DFT results

Calculations on Nb₄SiC₂Sb [P-6m2, no. 187] with DFT (PBEsol) (remark: without LO-TO splitting) yield a top zone-centre optical mode of 616 cm^-1.
With HSE06 hybrid DFT, we obtain for ZrTiAg [I4mm] (-2% uniaxial strain along [100]) a lowest Γ-point phonon frequency excluding acoustic modes (imaginary reported as negative) of 121.9 cm^-1.
Calculations on PdAl₂ [Fm-3m, no. 225] (+2.4% biaxial strain in the (001) plane) with r2SCAN meta-GGA yield a lowest Γ-point phonon frequency excluding acoustic modes (imaginary reported as negative) of 228.8 cm^-1.
Calculations on NaFeTiS₄ [Cm, no. 8] (at 2.5 GPa) with DFT (PBEsol) (remark: without LO-TO splitting) yield a top zone-centre optical mode of 453 cm^-1.
Calculations on HfIn₂Al [I-4m2, no. 119] with HSE06 hybrid DFT yield a V/N of 20.5 Å³ per atom.
With DFT (PBEsol), we obtain for K₂InH₅ [P4/mmm, no. 123] a lowest Γ-point phonon frequency excluding acoustic modes (imaginary reported as negative) of 69.03 cm^-1, a mean electronic dielectric constant ε∞ of 3.594 and a zero-frequency electronic refractive index (directional average) of 1.896.
With PET-OMAD-S (machine-learned potential), we obtain for Zn₅Se₂Te₃ [I-4m2, no. 119] a V/N of 25.7 Å³ per atom.
Calculations on SrZnSi3 [I4mm] with r2SCAN meta-GGA yield an out-of-plane (c-axis) ρλ product of 65.65 10⁻¹⁶ Ω m².
Calculations on ZrGe [Pnma, no. 62] with v2-sregTM yield an electronic density of states near the Fermi level (within about 0.2 eV) of 0.243 states/eV per atom.
With DFT (PBEsol), we obtain for MgZnPbSnS₄ [P2/m, no. 10] (+2.4% uniaxial strain along [010], other dimensions held) a ΔE vs. the undeformed cell of 3.686 meV/atom and a longitudinal stress in uniaxial tension (+) or compression (−) of 2.319 GPa.
With vdW-DF3-opt1, we obtain for ZnSnP₂ [P-4m2, no. 115] (-1% biaxial strain in the (001) plane) a ΔE vs. the undeformed cell of 1.606 meV/atom and an average in-plane normal stress (+ tensile, − compressive) of -1.143 GPa.
With r²SCAN+rVV10, we obtain for Ru₂CuZn [P4mm, no. 99] a calculated band-gap energy of 0.00 eV.
Calculations on K₃Ta₂BiO₉ [P-3m1, no. 164] with WC (remark: without LO-TO splitting) yield a top zone-centre optical mode of 879 cm^-1.
Calculations on Ta₃WCo₂ [Fmm2, no. 42] with HSE06 hybrid DFT yield a calculated band-gap energy of 0.00 eV.
Calculations on Ti4Ag3Hg [I4/mmm] with BEEF-vdW yield an electronic density of states near the Fermi level (within about 0.2 eV) of 1.334 states/eV per atom.
With PBEsol+SOC, we obtain for BaRhCoSb₂ [I-4m2, no. 119] an electronic density of states near the Fermi level (within about 0.2 eV) of 0.765 states/eV per atom, a maximum site-projected spin moment of 1.170 μ_B and a maximum magnitude of the site-projected orbital moment of 0.108 μ_B.
With DFT (PBEsol), we obtain for V₄RhAu₃ [I4/mmm, no. 139] (on the lattice of Ta4RhAu3) a calculated band-gap energy of 0.00 eV.
Calculations on La₃YSe₄ [Pm-3m, no. 221] with PET-OMAD-S (machine-learned potential) yield a G_VRH of 18.78 GPa, a Hill-averaged Young's modulus of 51.33 GPa, a highest Γ-point phonon frequency of the simulation cell of 187.9 cm^-1, a mixing enthalpy with respect to Fm-3m LaSe and Fm-3m YSe of 20.53 meV/atom, a νH of 0.366 and a longitudinal acoustic velocity (polycrystalline average) of 3.705 km s⁻¹.
Calculations on CuIn₃As₂S₂ [P-4m2, no. 115] with HSE12s yield an elastic modulus C33 of 78.88 GPa, an elastic modulus C44 of 37.62 GPa, a νH of 0.301, a longitudinal acoustic velocity (polycrystalline average) of 4.394 km s⁻¹, a polycrystalline transverse sound velocity of 2.345 km s⁻¹ and an elastic Debye temperature θD of 267.1 K.
Experimentally, unstrained WS2 (2H, P63/mmc) has a band gap of 1.35 eV. With HSE06+D3, we obtain for 2H-WS2 [P63/mmc] (+2.25% shear strain between [0001] and [1-100]) a calculated band-gap energy of 1.66 eV.
With DFT (PBEsol), we obtain for Pt₈SnGe [C2/m, no. 12] an elastic Debye temperature θD of 237.9 K.
With DFT (PBEsol), we obtain for Pb₆SSe₅ [C2/m, no. 12] a lowest Γ-point phonon frequency excluding acoustic modes (imaginary reported as negative) of 38.58 cm^-1.
Calculations on SrSnO₂ [Pmmn, no. 59] with DD-r²SCANH yield a calculated band-gap energy of 2.35 eV.
In experiments on unstrained PbS (Fm-3m), the volume is 26.06 Å³/atom (250 K, diffraction). Calculations on galena (PbS) [Fm-3m, no. 225] (+2% biaxial strain in the (111) plane) with r2SCAN meta-GGA yield a V/N of 27.2 Å³ per atom.